Calculated properties

Formula; Symmetry; System; Functional; Remark; Result; expt.
tetragonal IrZrP2; No. 129; -; DFT-PBE; -; "density of states within about 0.2 eV of the Fermi level 0.436 states/eV per atom; elastic constant C11 192.8 GPa; elastic constant C12 205.4 GPa; elastic constant C13 96.59 GPa; elastic constant C33 254.4 GPa; elastic constant C44 72.52 GPa"; -
cubic Co2P; No. 225; -; DFT-PBE; -; "density of states within about 0.2 eV of the Fermi level 0.543 states/eV per atom; mean Fermi velocity 4.738 10⁵ m/s; shear modulus (Hill average) 112.3 GPa; Young's modulus (Hill average) 288.4 GPa; elastic constant C11 427.2 GPa; elastic constant C12 119.2 GPa"; -
hexagonal W2TaN3; No. 187; -; WC; -; density of states within about 0.2 eV of the Fermi level 0.450 states/eV per atom; -
C54-TiSi2; -; at 7.5 GPa; LAK; -; density of states within about 0.2 eV of the Fermi level 0.319 states/eV per atom; -
cubic YAl2; No. 227; -; SCAN; -; density of states within about 0.2 eV of the Fermi level 0.528 states/eV per atom; -
GaTe; P63/mmc; -; DFT-r2SCAN; doubtful; "density of states within about 0.2 eV of the Fermi level 0.306 states/eV per atom; mean Fermi velocity 8.124 10⁵ m/s"; -
cubic NiB; No. 221; -; DFT-PBE; -; density of states within about 0.2 eV of the Fermi level 0.464 states/eV per atom; -
HfTiVN3; I4mm; -; LAK; -; density of states within about 0.2 eV of the Fermi level 0.472 states/eV per atom; -
rhombohedral PbGe2Si5; No. 160; -; LAK; -; density of states within about 0.2 eV of the Fermi level 0.060 states/eV per atom; -
LaFeCrO4; R3m; -; DFT-PBE; doubtful; density of states within about 0.2 eV of the Fermi level 0.528 states/eV per atom; -
hexagonal YPdAl; -; -; DFT-PBE; -; density of states within about 0.2 eV of the Fermi level 0.728 states/eV per atom; -
KSrNbPO6; F-43m; -; DFT-PBEsol; -; density of states within about 0.2 eV of the Fermi level 0.374 states/eV per atom; -
rhombohedral TiWCO; No. 160; -; DFT-r2SCAN; -; "density of states within about 0.2 eV of the Fermi level 0.230 states/eV per atom; mean Fermi velocity 6.484 10⁵ m/s"; -
monoclinic CoNi3GeSi3; No. 6; on the lattice of PdNi3GeSi3; BLYP; -; density of states within about 0.2 eV of the Fermi level 0.383 states/eV per atom; -
SnGe; F-43m; -3% biaxial strain in the (001) plane; RPBE; -; "density of states within about 0.2 eV of the Fermi level 0.058 states/eV per atom; energy relative to the unstrained cell 13.43 meV/atom; mean in-plane stress, positive in tension -2.436 GPa"; -
rhombohedral TiNbN2; No. 166; -; DFT-PBE; -; "density of states within about 0.2 eV of the Fermi level 0.431 states/eV per atom; mean Fermi velocity 7.074 10⁵ m/s"; -
rhombohedral Bi2MnFeO6; No. 146; +3% biaxial strain in the (0001) plane; LAK; -; "density of states within about 0.2 eV of the Fermi level 0.376 states/eV per atom; spin polarisation near the Fermi level -24.90 %; largest spin moment on one atom 3.735 μB"; -
hexagonal BaSrV2O6; No. 187; -; DFT (LDA); -; "density of states within about 0.2 eV of the Fermi level 0.481 states/eV per atom; spin polarisation near the Fermi level 77.12 %; largest spin moment on one atom 0.253 μB"; -
L12-ordered Fe3Pt; -; -; LAK; -; "density of states within about 0.2 eV of the Fermi level 0.912 states/eV per atom; mean Fermi velocity 3.028 10⁵ m/s; spin polarisation near the Fermi level -80.12 %; largest spin moment on one atom 3.209 μB"; ordered moment = 2.7 μB (for Fe)
rhombohedral AuGaSSe; No. 160; -; PBE+D3(BJ); -; "density of states within about 0.2 eV of the Fermi level 0.708 states/eV per atom; mean Fermi velocity 3.829 10⁵ m/s"; -
hexagonal CdIn2SnO6; No. 187; -; WC; -; density of states within about 0.2 eV of the Fermi level 0.094 states/eV per atom; -
hexagonal LaAgZn; No. 187; -; DFT-PBE; -; "density of states within about 0.2 eV of the Fermi level 0.766 states/eV per atom; mean Fermi velocity 3.933 10⁵ m/s"; -
tetragonal Ca2NbSnO6; No. 123; on the lattice of Pb2NbSnO6; DFT-PBEsol; -; density of states within about 0.2 eV of the Fermi level 0.303 states/eV per atom; -
cubic AuSn3; No. 221; -; DFT-PBEsol; doubtful; "density of states within about 0.2 eV of the Fermi level 0.331 states/eV per atom; mean Fermi velocity 10.23 10⁵ m/s"; -